Simulation summary

r²SCAN predicts that Li$_{6}$SiWSe$_{8}$ (space group P-42m) (remark: doubtful: it includes the strain energy of another functional's geometry) has a formation energy of -0.9 eV/atom.
MACE-MPA-0 (machine-learned potential) gives scandium monophosphide (space group P6$_{3}$/mmc) a formation energy of -1.4 eV/atom. Experiment gives ScP (Fm-3m) a formation enthalpy of -343 kJ/mol (298 K, Knudsen effusion at 1767-2209 K).
GGA-PBEsol gives ReMoW$_{2}$Te$_{8}$ (space group Pm) (remark: doubtful: it includes the strain energy of another functional's geometry) a formation energy of -0.1 eV/atom.
LDA gives Al$_{2}$NCl (space group Pmn2$_{1}$) a formation energy of -1.1 eV/atom.
GGA-PBEsol predicts that RuVO$_{3}$ (space group R3c) has a formation energy of -1.7 eV/atom.
PET-OMat-S (machine-learned potential) gives SnFeBaTe$_{4}$ (space group I-4) a formation energy of -0.4 eV/atom.
MACE-MPA-0 (machine-learned potential) predicts that Ga$_{2}$InScO$_{6}$ (space group R3) has a formation energy of -2.3 eV/atom.
LDA gives AlBNAs (space group P3m1) a formation energy of -0.5 eV/atom.
r²SCAN predicts that ZnCdTe$_{2}$ (space group P6$_{3}$mc) (remark: doubtful: it includes the strain energy of another functional's geometry) has a formation energy of -0.5 eV/atom.
GGA-PBEsol predicts that Cd4Mg2S3Se3 (space group P3m1) has a formation energy of -0.8 eV/atom.
GGA-PBEsol predicts that TiSiSe$_{4}$ (space group P2) (remark: doubtful: it includes the strain energy of another functional's geometry) has a formation energy of -0.4 eV/atom.
GGA-PBE gives AlYScN$_{3}$ (space group I4mm) a formation energy of -1.4 eV/atom.
PET-OMat-S (machine-learned potential) gives In$_{6}$NBr$_{3}$ (space group Fm-3m) a formation energy of 0.0 eV/atom.
PET-OMAD-S (machine-learned potential) predicts that GaAuHf (space group P-6m2) has a formation energy of -0.6 eV/atom.
GGA-PBE gives copper indium oxide (space group P4mm) a formation energy of -0.7 eV/atom.
SevenNet-0 (machine-learned potential) predicts that AgAlOSe (space group R3m) has a formation energy of -1.1 eV/atom.
r²SCAN predicts that Hg$_{5}$Se$_{4}$Te (space group I-4m2) (remark: doubtful: it includes the strain energy of another functional's geometry) has a formation energy of -0.2 eV/atom.
r²SCAN gives Nb$_{3}$TaP$_{4}$ (space group C2/m) a formation energy of -0.7 eV/atom.
PBE+U predicts that CoCaCO$_{4}$ (space group Ccc2) has a formation energy of -2.2 eV/atom.
PET-OMAD-S (machine-learned potential) gives Pb6SeTe5 (space group C2/m) a formation energy of -0.4 eV/atom.
GGA-PBE predicts that IrCo$_{3}$Si$_{4}$ (space group R3) has a formation energy of -0.6 eV/atom.
GGA-PBEsol predicts that GeTiCSn (space group Pmm2) has a formation energy of 0.4 eV/atom.
GGA-PBE predicts that ZnMgGeSiO$_{6}$ (space group R3) has a formation energy of -2.1 eV/atom.
GGA-PBEsol gives Al$_{3}$Hf$_{3}$C$_{5}$ (space group P6$_{3}$/mmc) a formation energy of -0.6 eV/atom.
SevenNet-0 (machine-learned potential) gives Al$_{4}$Co (space group R-3m) a formation energy of -0.2 eV/atom. As measured, Al4Co (phase not stated) has a formation enthalpy of -38.5 kcal/mol, or -0.334 eV/atom (298 K).
WC gives CuCoTi$_{6}$ (space group P-6m2) (remark: doubtful: it includes the strain energy of another functional's geometry) a formation energy of 0.0 eV/atom.
PBE+D3(BJ) gives In2SbBr (space group P-6m2) a formation energy of -0.1 eV/atom.
GGA-PBEsol predicts that Ni$_{2}$Ru$_{3}$ (space group P-3m1) (remark: doubtful: it includes the strain energy of another functional's geometry) has a formation energy of 0.6 eV/atom.
GGA-PBEsol gives GaIn$_{2}$N$_{2}$Sb (space group P3m1) a formation energy of -0.1 eV/atom.
PET-OMAD-S (machine-learned potential) gives HfSiC2 (space group Cm) a formation energy of -0.1 eV/atom.
PBEsol+D3(BJ) gives lithium tetrathioantimonate (space group P-43m) a formation energy of -0.8 eV/atom.
GGA-PBEsol gives In$_{2}$Ni$_{3}$Cu$_{3}$Sb$_{2}$ (space group Pmm2) a formation energy of 0.0 eV/atom.